formula	space group	case	experiment	method	remark	result
H	I4/mmm, no. 139	under 1 GPa pressure	-	r²SCAN+D3(BJ)	doubtful: two programs disagree under rVV10	volume per atom 8.6 A^3/atom
copper arsenide Cu3As	Pm-3m, no. 221	-	-	HSE06	-	calculated energy gap 1.72 eV
MgSeO4	I-4	-	-	HSE06	-	calculated smallest valence-to-conduction band gap at the same k-point 6.327 eV
sodium copper oxide Na5CuO4	C2/m, no. 12	-	-	evGW@r²SCAN	-	calculated energy gap 3.84 eV
intermetallic Cu4Pt	C2/m, no. 12	-	-	SevenNet-l3i5 (machine-learned potential)	without LO-TO splitting	maximum zone-center phonon frequency (no LO-TO splitting) 218 1/cm
VNi2Al3	P4/mmm	-	-	r²SCAN	-	volume per atom 12.5 A^3/atom
intermetallic ScIrGa2	Cmcm, no. 63	under uniaxial strain of +3% in the [010] direction	-	LDA	-	volume per atom 16.2 A^3/atom
Pb2BiSbSe5	Cm, no. 8	-	-	r²SCAN	-	⟨d⟩ from the Pb site to its 6 NNs 3.066 Å
magnesium cadmium niobium sulfide MgCdNb2S7	C2, no. 5	-	-	DD-r²SCANH	-	calculated energy gap 1.31 eV
rubidium potassium magnesium hydride RbKMgH4	I4mm, no. 107	-	-	PBEsol+D4	-	lowest ω_opt(Γ) (< 0 if imaginary) 96.69 1/cm; mean clamped-ion dielectric constant 3.381; n∞ (orientational average) 1.839; linear birefringence (e-ray index minus o-ray index) -0.038
purple plague (AuAl2)	Fm-3m	-1.5% biaxial strain in the (111) plane	-	HSE06	-	lowest ω_opt(Γ) (< 0 if imaginary) 230.5 1/cm
Mg2Hg2SeTe3	P3m1, no. 156	-	-	MACE-MPA-0 (machine-learned potential)	-	K0 34 GPa
CaCN2	P63/mmc, no. 194	-	CaCN2 (R-3m): volume = 14.54 Å³/atom (diffraction)	optB88-vdW	-	volume per atom 14.6 A^3/atom
zinc scandium indium oxide Zn2ScIn3O8	R-3m, no. 166	-	-	HSE06	-	formation energy per atom -1.94 eV atom⁻¹
zircon LuVO4	-	-	-	MACE-MPA-0 (machine-learned potential)	-	lowest ω_opt(Γ) (< 0 if imaginary) 93.96 1/cm
barium strontium copper antimonide BaSrCu2Sb2	Imm2, no. 44	-	-	HISS	-	alloy formation enthalpy from the P63/mmc parent compounds BaCuSb and SrCuSb 8.840 meV/atom
BaSr7Si16	Pm	-	-	LDA	doubtful: it includes the strain energy of another functional's geometry	formation energy per atom -0.34 eV atom⁻¹
tantalum vanadium carbide TaV2C2	Immm, no. 71	-	-	r²SCAN	-	formation energy per atom -0.67 eV atom⁻¹
cesium potassium rubidium fluoride CsK2Rb2F5	C2/m, no. 12	-	-	PBEsol+D3(BJ)	-	electron effective mass m* 0.46 m_0
15R-SiC	R3m	-	SiC (cubic, F-43m): smallest direct gap = 6.0 eV (300 K)	HSE06	-	calculated smallest valence-to-conduction band gap at the same k-point 4.276 eV
intermetallic TiTaCu2	P2/m, no. 10	-	-	LDA	doubtful: it includes the strain energy of another functional's geometry	formation energy per atom 0.20 eV atom⁻¹
hafnium zirconium carbide HfZr2C	Cmmm, no. 65	-	-	PBEsol	-	formation energy per atom -0.43 eV atom⁻¹
CSi3	R-3m, no. 166	-	-	r²SCAN+rVV10	-	calculated energy gap 0.00 eV
Cr3FeAl4	P4/mmm	-	-	r²SCAN	not the ground state	C13 84.59 GPa; C33 232.2 GPa; C44 97.75 GPa; maximum site-projected spin moment 2.767 μ_B; Poisson's ratio (Hill) 0.262; aggregate compressional wave velocity VP 6.808 km/s
HfZrCSb	P-6m2	-	-	HSE06	-	calculated energy gap 0.00 eV
intermetallic VPt	P4/mmm, no. 123	-	-	PBEsol	-	lowest ω_opt(Γ) (< 0 if imaginary) 175.5 1/cm
indium gallium phosphide InGa3P4	Pmm2, no. 25	-	-	r²SCAN	-	volume per atom 21.5 A^3/atom
intermetallic HfMn3CuZn	R3m, no. 160	-	-	PBEsol	-	D(E) averaged from about 0.4 eV below to about 0.4 eV above EF 0.977 states/eV per atom; polycrystalline shear modulus in the Voigt-Reuss-Hill approximation 82.34 GPa; VRH Young's modulus 217.2 GPa; highest zone-center phonon frequency of the computed cell 353.3 1/cm; alloy formation enthalpy from the F-43m parent compounds HfCu4Zn and HfMn4Zn 73.40 meV/atom; Poisson's ratio (Hill) 0.319
strontium tin oxide SrSnO3	Cmcm, no. 63	-	-	PBEsol	-	mean clamped-ion dielectric constant 4.372; n∞ (orientational average) 2.091
potassium sodium calcium bromide KNaCa2Br6	R3, no. 146	-	-	PBEsol	-	electron effective mass m* 0.34 m_0
SnPbGe2Si2	P-1, no. 2	-	-	MACE-MPA-0 (machine-learned potential)	-	K0 49 GPa
intermetallic TiRuPdGa	I-4m2, no. 119	-	-	PET-OMat-S (machine-learned potential)	-	formation energy per atom -0.62 eV atom⁻¹